DFT results

Zn6SSe5 (P1), N substituting for Se (site 2 of 5), 1 in 10 by PET-OMAD-S+D3(BJ) (machine-learned potential) => substitution energy 2.06 eV
Ti2Cl3Br3 (R3), 2D form, 1-layer-thick film by PBE+D3(BJ) => cleaving energy 0.24 J/m²
In3Se2S (Cm) by PBE+D3(BJ) => V/N 28.0 Å3/atom
TaSnSe4 (P2/m) by PBE+D3(BJ) => avg. interlayer spacing 5.914 Å
CdHgZnTe3 (Imm2) by MACE-MPA-0 (machine-learned potential) => G_H 14.84 GPa, VRH Young's modulus 39.36 GPa
Sn4S7Se (Cm), 2D form, 1-layer-thick film by PBE+D3(BJ) (remark: doubtful) => CBM effective mass 0.38 m₀
titanium dioxide (TiO2) (P3_121) by PET-OMAD-S (machine-learned potential) => V/N 19.6 Å3/atom [measured: TiO2 (P42/mnm): volume = 10.38 Å³/atom (diffraction)]
CeZrO2S2 (R3m) by DFT (PBE) (remark: doubtful) => harmonic mean of the directional hole effective masses 1.343 m₀
BaPbSr2Ti4O12 (P4/mmm) by AM05 (remark: doubtful: it includes the strain energy of another functional's geometry) => energy of mixing ΔE_mix (reference states: BaSrTi2O6 and PbSrTi2O6, both in space group P4/mmm) 0.251 meV per atom
TaNbN (P3m1), Mo_Ta, 1 out of 9 by PET-OMat-S (machine-learned potential) => substitution energy 0.98 eV
NaAlGe(1 0 0) (P4/nmm), film thickness 10.4 Å by r2SCAN meta-GGA => specific surface energy 0.66 J/m²
rock-salt lead selenide by PBE+SOC (remark: doubtful: the gap is so narrow that the bands may be crossed or inverted) => computed energy gap 0.09 eV [measured: band gap = 0.27 eV (halite)]